r2SCAN meta-GGA run on GeSiO4 (C2221) finished: average high-frequency dielectric constant = 2.469, direction-averaged n(0) = 1.571
PBE+D3(BJ) run on rock-salt NaCl (Fm-3m) finished: average high-frequency dielectric constant = 2.491, direction-averaged n(0) = 1.578, birefringence Δn (n_e − n_o) = 0.000; vs expt.: electronic permittivity = 2.34, refractive index = 1.544 (halite, cubic, at 589 nm)
DFT (PBEsol) run on Hf2ZrSnO8 (I-42m) finished: average high-frequency dielectric constant = 5.218, direction-averaged n(0) = 2.284, birefringence Δn (n_e − n_o) = -0.095
DFT (PBE) run on SnTl2F6 (P-3m1, No. 164) finished: average high-frequency dielectric constant = 2.827, direction-averaged n(0) = 1.681, birefringence Δn (n_e − n_o) = -0.039
DFT-LDA run on Sr4SeS3 (Pm-3m, No. 221) finished: average high-frequency dielectric constant = 5.154, direction-averaged n(0) = 2.270, birefringence Δn (n_e − n_o) = 0.000
PBEsol+D3(BJ) run on B3 AlAs finished: average high-frequency dielectric constant = 9.775, direction-averaged n(0) = 3.127, birefringence Δn (n_e − n_o) = 0.000; vs expt.: electronic permittivity = 8.16 (zincblende), refractive index = 3.2 (300 K)
DFT (PBEsol) run on Ti3HfO8 (Immm, No. 71) finished: average high-frequency dielectric constant = 7.036, direction-averaged n(0) = 2.653
PBE+D3(BJ) run on GeSe2 (Ibam, No. 72) (remark: doubtful) finished: average high-frequency dielectric constant = 7.111, direction-averaged n(0) = 2.667; vs expt.: GeSe2 (phase not stated): refractive index = 2.83 (at 589 nm, middle principal value)
DFT (PBEsol) run on Pb2MgBr6 (P-31m, No. 162) finished: average high-frequency dielectric constant = 5.003, direction-averaged n(0) = 2.237
DFT (PBEsol) run on KCsB6H6 (F-43m, No. 216) finished: average high-frequency dielectric constant = 2.898, direction-averaged n(0) = 1.702, birefringence Δn (n_e − n_o) = 0.000
DFT-LDA run on AlGe2TaO8 (I-4m2) finished: average high-frequency dielectric constant = 4.512, direction-averaged n(0) = 2.124, birefringence Δn (n_e − n_o) = 0.173
DFT (PBEsol) run on AlGa4PAs4 (I-4m2, No. 119) (remark: doubtful) finished: average high-frequency dielectric constant = 12.54, direction-averaged n(0) = 3.542
DFT (PBE) run on In3GaO6 (R3) (remark: doubtful) finished: average high-frequency dielectric constant = 5.148, direction-averaged n(0) = 2.269
DFT (PBEsol) run on ScSi2NbO8 (I-4m2, No. 119) finished: average high-frequency dielectric constant = 4.700, direction-averaged n(0) = 2.168, birefringence Δn (n_e − n_o) = 0.064
DFT (PBEsol) run on Zn4TeS2Se (Pm, No. 6) (remark: doubtful) finished: average high-frequency dielectric constant = 7.432, direction-averaged n(0) = 2.726
DFT (PBEsol) run on Na2SbPN4 (I-4, No. 82) finished: average high-frequency dielectric constant = 4.878, direction-averaged n(0) = 2.208, birefringence Δn (n_e − n_o) = 0.038
DFT (PBEsol) run on Ca2AsBr (P3m1, No. 156) finished: average high-frequency dielectric constant = 5.315, direction-averaged n(0) = 2.305
DFT (PBEsol) run on SnSiO4 (I41md, No. 109) finished: average high-frequency dielectric constant = 4.024, direction-averaged n(0) = 2.006, birefringence Δn (n_e − n_o) = 0.080
r2SCAN meta-GGA run on InAl2Ga3N6 (P31m, No. 157) finished: average high-frequency dielectric constant = 5.242, direction-averaged n(0) = 2.290, birefringence Δn (n_e − n_o) = 0.026
DFT (PBEsol) run on TiInAlMgN4 (P3m1, No. 156) (remark: doubtful) finished: average high-frequency dielectric constant = 8.333, direction-averaged n(0) = 2.887
DFT (PBE) run on MgRbCl3 (P63/mmc, No. 194) finished: average high-frequency dielectric constant = 2.570
DFT-LDA run on Zn2SeS (P-4m2) finished: average high-frequency dielectric constant = 6.769, direction-averaged n(0) = 2.602
PBEsol+U run on tetragonal SrTiO3 (I4/mcm) finished: average high-frequency dielectric constant = 5.853, direction-averaged n(0) = 2.419, birefringence Δn (n_e − n_o) = 0.003; vs expt.: SrTiO3 (Pm-3m): electronic permittivity = 6.2 (square of refractive index); SrTiO3 (cubic, Pm-3m): refractive index = 2.41 (mean index); SrTiO3 (phase not stated): size of the birefringence = 0.0024 (single crystal, fully 18O-substituted, approximate low-temperature maximum, under 1.40 kV/cm along [110], rotating analyzer)
DFT (PBEsol) run on Al2GaInN4 (Pm, No. 6) finished: average high-frequency dielectric constant = 5.645, direction-averaged n(0) = 2.376
DFT (PBEsol) run on TiZrPb2O6 (I4mm, No. 107) finished: average high-frequency dielectric constant = 6.875, direction-averaged n(0) = 2.622, birefringence Δn (n_e − n_o) = -0.061; vs expt.: PbZr0.5Ti0.5O3 (alloy, P4mm): refractive index = 2.54 (film, ellipsometry at 633 nm); PbZr0.5Ti0.5O3 (perovskite, P4mm): electronic permittivity = 5.64 (film, spectroscopic ellipsometry)
PBE+D3(BJ) run on CdZnMg2Cl8 (P-1, No. 2) finished: average high-frequency dielectric constant = 3.195
DFT (PBEsol) run on CdAlGaSe4 (I-4) finished: average high-frequency dielectric constant = 7.195, direction-averaged n(0) = 2.682, birefringence Δn (n_e − n_o) = -0.018
DFT (PBEsol) run on AlGaO3 (R-3, No. 148) finished: average high-frequency dielectric constant = 3.771, direction-averaged n(0) = 1.942, birefringence Δn (n_e − n_o) = -0.013
PBE+D3(BJ) run on Be2IBr3 (Cm, No. 8) finished: average high-frequency dielectric constant = 3.266, direction-averaged n(0) = 1.807
DFT (PBE) run on NbAu3Se3S (R3m, No. 160) (remark: doubtful) finished: average high-frequency dielectric constant = 8.211
DFT (PBE) run on HfZrTiSiO8 (I-4m2) finished: average high-frequency dielectric constant = 4.566
DFT (PBEsol) run on zinc blende ZnSe (F-43m, No. 216) (remark: doubtful) finished: average high-frequency dielectric constant = 7.447; vs expt.: electronic permittivity = 5.9